First-principles data

Calculations on a sheet of B2PN with HSE06 yield a calculated band gap of 2.81 eV. Calculations on the (010) surface of Ni2GeSi (space group Pmc21) (17.2 Å film) with PBE yield a calculated band gap of 0.00 eV. With LDA, we obtain for the (11-20) ordered Mg$_{0.5}$Zn$_{0.5}$O surface (space group P3m1) (8.2 Å film) a calculated band gap of 2.03 eV. Measurements on Mg0.5Zn0.5O (alloy, P63mc) find a band gap of 4.5 eV (film). Calculations on the (11-20) Al$_2$CO surface (space group R3m) (6.5 Å film) with PBE yield a calculated band gap of 0.37 eV.